Computed values

* tetranickel nitride (Ni4N) in P-43m: DFT (PBE) density of states within about 0.2 eV of the Fermi level 0.931 states/eV per atom
* delta′-niobium(III) nitride, +2.4% [0001] uniaxial strain, lateral dimensions fixed: DFT (PBEsol) density of states within about 0.2 eV of the Fermi level 0.198 states/eV per atom, mean Fermi velocity 4.298 10⁵ m/s, energy relative to the unstrained cell 11.61 meV/atom, uniaxial stress, positive in tension 14.94 GPa
* SrCaZrMoO6 in Pmmm, in the SrCaZrMnO6 lattice: DFT-LDA density of states within about 0.2 eV of the Fermi level 0.300 states/eV per atom
* molybdenum monocarbide (MoC) in P63/mmc: RPBE density of states within about 0.2 eV of the Fermi level 0.331 states/eV per atom
* fcc wolfram: DFT (PBE) density of states within about 0.2 eV of the Fermi level 1.326 states/eV per atom, mean Fermi velocity 4.580 10⁵ m/s
* CsCl-type iron monoaluminide, (001) in-plane biaxial strain of +2.4%: DFT-LDA density of states within about 0.2 eV of the Fermi level 1.062 states/eV per atom, mean Fermi velocity 3.119 10⁵ m/s, spin polarisation near the Fermi level -75.38 %, largest spin moment on one atom 0.774 μB, energy relative to the unstrained cell 11.82 meV/atom, mean in-plane stress, positive in tension 6.433 GPa; vs expt.: unstrained FeAl (Pm-3m): ordered moment 0 μB (for Fe)
* PtPdNi2Si4 in Pm: RPBE density of states within about 0.2 eV of the Fermi level 0.288 states/eV per atom
* Mn3Fe3Si2 in P-6m2: r2SCAN meta-GGA density of states within about 0.2 eV of the Fermi level 0.831 states/eV per atom, spin polarisation near the Fermi level 14.11 %, largest spin moment on one atom 2.150 μB
* ScN in Fm-3m, +1% uniaxial strain along [111]: DFT-LDA density of states within about 0.2 eV of the Fermi level 0.034 states/eV per atom, energy relative to the unstrained cell 1.309 meV/atom, uniaxial stress, positive in tension 4.158 GPa
* Co2ZrSi2 in I4/mmm: DFT (PBE) density of states within about 0.2 eV of the Fermi level 0.535 states/eV per atom
* Pt4SiGe3 in Pm: DFT (PBEsol) density of states within about 0.2 eV of the Fermi level 0.245 states/eV per atom
* RuRh in P2/m: AM05 density of states within about 0.2 eV of the Fermi level 1.050 states/eV per atom